First-principles data

* CdHgC<sub>4</sub>N<sub>4</sub>Se<sub>2</sub>S<sub>2</sub> (space group #5): r2SCAN average high-frequency dielectric constant 3.491, zero-frequency electronic refractive index (directional average) 1.869
* CoBi<sub>2</sub>O<sub>6</sub> (space group #162), uniaxial [0001] strain of +2.4%: PBEsol (remark: doubtful: two programs disagree under PBEsol) magnetic moment 0.34 μ_B/atom
* CaPbHf<sub>2</sub>O<sub>6</sub> (space group #44), (100) plane strained biaxially by +3%: PBEsol (remark: without LO-TO splitting) top zone-centre optical mode 763 cm-1
* Mg<sub>2</sub>ScAu (space group #216): rev-vdW-DF2 formation enthalpy -0.42 eV per atom
* CuBS<sub>2</sub> (space group #122): r2SCAN polycrystalline shear modulus in the Voigt-Reuss-Hill approximation 69.18 GPa, aggregate Young's modulus Y (VRH) 174.7 GPa, elastic constant C<sub>11</sub> 187.9 GPa, elastic constant C<sub>12</sub> 87.97 GPa, elastic constant C<sub>13</sub> 93.33 GPa, elastic constant C<sub>33</sub> 179.1 GPa
* HgZn<sub>4</sub>Se<sub>2</sub>Te<sub>3</sub> (space group #160): Stillinger-Weber (force field) (remark: without LO-TO splitting) top zone-centre optical mode 314 cm-1
* GeSi<sub>2</sub>C<sub>3</sub> (space group #8): PET-OMat-S (machine-learned potential) V/N 11.5 Å³ per atom
* InAl2P3 (space group Imm2): PBEsol V/N 21.9 Å³ per atom
* Pb4S2SeTe (space group R3m): MACE-MPA-0 (machine-learned potential) V/N 29.9 Å³ per atom
* alpha-PtO2 (space group P-3m1): HSE06+D3 density ρ 10.72 g/cm^3, nearest-neighbor distance averaged over all atoms 2.014 Å, cell length a 3.099 Å, c 4.231 Å, average nearest-neighbor distance at the 6-coordinate Pt site 2.014 Å [measured: density = 10.2 g/cm³, a = 3.08, c = 4.19 Å (hexagonal)]
* c-boron phosphide, (111) plane strained biaxially by -2.4%: r2SCAN V/N 11.1 Å³ per atom [measured: unstrained BP (F-43m): volume = 11.68 Å³/atom (diffraction)]
* Ca<sub>3</sub>PbGa<sub>4</sub>O<sub>10</sub> (space group #1): PBEsol speed of sound (longitudinal, polycrystalline) 6.096 km s⁻¹, transverse elastic wave velocity in the polycrystal 3.189 km s⁻¹, elastic Debye temperature θ<sub>D</sub> 458.7 K
* VCo<sub>3</sub>Se<sub>4</sub> (space group #215): PET-OMat-S (machine-learned potential) speed of sound (longitudinal, polycrystalline) 2.649 km s⁻¹, transverse elastic wave velocity in the polycrystal 0.989 km s⁻¹, elastic Debye temperature θ<sub>D</sub> 123.5 K
* Mg<sub>4</sub>HgSeTe<sub>4</sub> (space group #82): HSE06 calculated energy gap 2.49 eV
* LuSc3N4 (space group P-43m): PET-MAD-S 1.6+D3(BJ) (machine-learned potential) lowest zone-center optical phonon frequency (negative if imaginary) 159.9 cm-1, lattice thermal conductivity (κ<sub>xx</sub> + κ<sub>yy</sub> + κ<sub>zz</sub>)/3 at 300 K 31.52 W/m-K, lattice thermal conductivity (κ<sub>xx</sub> + κ<sub>yy</sub> + κ<sub>zz</sub>)/3 at 300 K with one isotope per element 31.54 W/m-K
* NiCu<sub>3</sub>In<sub>2</sub> (space group #164): PBEsol (remark: without LO-TO splitting) top zone-centre optical mode 201 cm-1
* HfRuI<sub>6</sub> (space group #162), (0001) plane strained biaxially by -0.75%: r2SCAN+D3(BJ) lowest zone-center optical phonon frequency (negative if imaginary) -46.21 cm-1
* Mg<sub>2</sub>CdC<sub>3</sub>N<sub>6</sub> (space group #12): HSE06 (remark: doubtful: it includes the strain energy of another functional's geometry) mixing energy relative to MgCN<sub>2</sub> and CdCN<sub>2</sub> in the R-3m structure 6.296 meV/atom
* AlLa<sub>2</sub> (space group #123): HSE06 D(E) averaged from about 0.2 eV below to about 0.2 eV above E<sub>F</sub> 0.710 states/eV per atom
* NbWSiC3 (space group P3m1), -0.8% biaxial strain in the (10-10) plane: r2SCAN (remark: without LO-TO splitting) top zone-centre optical mode 768 cm-1
* Ca<sub>2</sub>LaTaO<sub>6</sub> (space group #148), (0001) plane strained biaxially by +1.6%: r2SCAN out-of-plane strain normal to (0001) -1.098 %
* LiCdSeI (space group #160): PET-OMat-S (machine-learned potential) polycrystalline shear modulus in the Voigt-Reuss-Hill approximation 9.86 GPa, aggregate Young's modulus Y (VRH) 26.35 GPa, elastic constant C<sub>11</sub> 48.44 GPa, elastic constant C<sub>12</sub> 23.42 GPa, elastic constant C<sub>13</sub> 15.14 GPa, elastic constant C<sub>33</sub> 40.00 GPa
* CaZn<sub>3</sub>S<sub>2</sub>Se<sub>2</sub> (space group #160): PBEsol formation enthalpy -0.92 eV per atom
* In<sub>4</sub>Ga<sub>3</sub>P<sub>7</sub> (space group #160): PBEsol electron band mass 0.07 m₀
* ZrSn<sub>2</sub>S<sub>5</sub>Se (space group #156), (0001) plane strained biaxially by -1.6%: sX-LDA calculated E<sub>g</sub>^dir 1.491 eV, ΔE vs. the undeformed cell 6.477 meV/atom, average in-plane stress (tensile positive) -2.825 GPa
* selenium (Se) (space group #63): rVV10 V/N 29.9 Å³ per atom [measured: Se (P21/c): volume = 30.13 Å³/atom (diffraction)]
* Pt<sub>7</sub>Ni<sub>2</sub> (space group #162), (11-20) plane strained biaxially by +2.4%: SevenNet-0 (machine-learned potential) ΔE vs. the undeformed cell 13.46 meV/atom, average in-plane stress (tensile positive) 5.924 GPa
* Ti<sub>2</sub>W<sub>2</sub>CN (space group #44): r2SCAN density ρ 11.04 g/cm^3, nearest-neighbor distance averaged over all atoms 2.050 Å, cell length a 4.215 Å, b-axis length 4.333 Å, c 8.062 Å, average nearest-neighbor distance at the 3-coordinate W site 2.146 Å
* GaAl4BAs6 (space group Cm): r2SCAN+D3(BJ) directionally averaged hole effective mass (harmonic mean) 0.248 m₀
* BeCuP (space group #186): PBEsol V/N 13.2 Å³ per atom
* CdIn4P4Se (space group R3m), +1.2% shear strain between [1-100] and [11-20]: PBEsol calculated E<sub>g</sub>^dir 0.381 eV
* Hf<sub>2</sub>GeN (space group #194), (0001) plane strained biaxially by +2.4%: SevenNet-l3i5 (machine-learned potential) ΔE vs. the undeformed cell 11.43 meV/atom, average in-plane stress (tensile positive) 4.976 GPa